DFT results

In₂Ba₃O₆ in I4/mmm (strained +1.5% in shear between [110] and [001]) was studied in DFT-LDA, where its calculated band gap equals 0.92 eV. Experiment gives unstrained In2Ba3O6 (tetragonal, I4/mmm) a band gap of 2.8 eV (powder).